Simulation summary

| crystal | space group | case | experimental value | theory | theoretical band gap E$_{g}$ [eV] |
|---|---|---|---|---|---|
| Li$_{6}$SbO$_{5}$I | F$\bar{4}$3m | - | - | DFT (LDA) | 2.40 |
| BaSnSeTe | Pmm2 | - | - | DFT (LDA) | 0.52 |
| Ru$_{3}$IrNi$_{2}$ | P3m1 | - | - | DFT-HSE06 | 0.00 |
| In2AlGaTeSe3 | Cm | - | - | r²SCANh | 1.37 |
| Ga7N2P2As3 | R3m | +0.75% biaxial strain in the (0001) plane | - | r²SCAN+rVV10 | 0.00 |
| TiP (titanium(III) phosphide) | Fm$\bar{3}$m | in the AlP lattice | - | optB88-vdW | 0.00 |
| VNb$_{4}$ | R$\bar{3}$m | - | - | HSEsol+SOC | 0.00 |
| C5H3ClN2O2 | P1 | at 6 GPa | - | HSE06+D3(BJ) | 3.33 |
| BaTa2As2O11 | R-3m | +1.2% biaxial strain in the (11-20) plane | - | r²SCAN+SOC | 3.21 |
| Fe$_{2}$GeS$_{4}$ (iron thiogermanate) | I$\bar{4}$2m | - | Fe2GeS4 (Pnma): band gap 1.36 eV (direct) | DFT-r2SCAN | 0.48 |
| wurtzite zinc monoselenide | - | - | band gap 2.8 eV (wurtzite, 0 K, direct) | DD-r²SCANH | 2.92 |
| Cs2KCuF6 | Fm-3m | -1.6% biaxial strain in the (111) plane | - | HSE12 | 5.09 |
| Ga$_{2}$AlP$_{3}$ | P3m1 | - | - | DSH | 2.39 |
| CH$_{2}$N$_{4}$ | P1 | - | - | PBEsol+D3(BJ) | 4.97 |
| zinc-blende CdS | F-43m | - | band gap 2.4 eV (zincblende, 300 K, direct) | DFT-HSE06 | 2.13 |
| ScGe$_{2}$SbSe$_{5}$ | Cm | - | - | DFT-HSE06 | 1.05 |
| MgCdZn$_{3}$S$_{5}$ | R3m | +1% biaxial strain parallel to (0001) | - | DFT-HSE06 | 2.90 |
| Cd$_{4}$S$_{3}$Te | Pmn2$_{1}$ | - | - | DFT-PBEsol | 0.89 |
| WMo2S5Te | P3m1 | +1% biaxial strain in the (0001) plane, other dimensions held | - | DFT (LDA) | 0.00 |
| boron subarsenide (B$_{6}$As) | - | - | band gap 3.47 eV (0 K, photoluminescence at 8-294 K) | DFT-HSE06 | 3.41 |
| Sr$_{4}$AuGa | P4/mmm | - | - | DFT-PBEsol | 0.00 |
| W$_{3}$Rh$_{2}$Pt | P3m1 | - | - | DFT (LDA) | 0.00 |
| MgCdZn$_{2}$O$_{4}$ | Cmmm | +0.75% shear deformation between [010] and [001] | - | DFT-HSE06 | 2.52 |
| W$_{3}$Rh | Immm | in the W$_{3}$Ag lattice | - | DFT-HSE06 | 0.00 |
| La$_{2}$YCd | P4/mmm | - | - | HSE12+SOC | 0.00 |
| VAu$_{3}$ | P4/mmm | in the NbAu$_{3}$ lattice | - | HISS | 0.00 |
| B$_{2}$NP | Pmn2$_{1}$ | -1.5% [010] uniaxial strain | - | GLLB-SC | 0.98 |
| Hg4BeSe2Te3 | Imm2 | - | - | DFT-r2SCAN | 0.00 |
| SiN2 | Pa-3 | - | - | DFT-HSE06 | 6.76 |
| AgAl | Pmma | - | - | DFT-HSE06 | 0.00 |
| MgHg4STe4 | I-4m2 | -1.5% biaxial strain in the (001) plane | - | DFT-HSE06 | 0.47 |
| Al$_{4}$NP$_{2}$As | P$\bar{4}$m2 | - | - | SCAN0 | 2.57 |